First-principles data

1. ordered CdSe$_{0.25}$Te$_{0.75}$ (Cmmm, No. 65): HSE06 lowest optical phonon at the zone centre (negative if imaginary) -61.23 cm⁻¹
2. InCl (Cmcm), +0.75% biaxial strain in the (001) plane: LDA volume 25.7 Å³/atom; vs observed: unstrained InCl (P213): volume 29.56 Å³/atom (diffraction)
3. Mg$_{3}$S$_{4}$Se$_{2}$Zn$_{3}$ (P4mm, No. 99): r2SCAN mean electron effective mass 0.30 m_e
4. GaInO$_{8}$V$_{2}$ (C2/m, No. 12): PBEsol transverse speed of sound in a polycrystal 3.279 km/s, elastic Debye temperature 467.9 K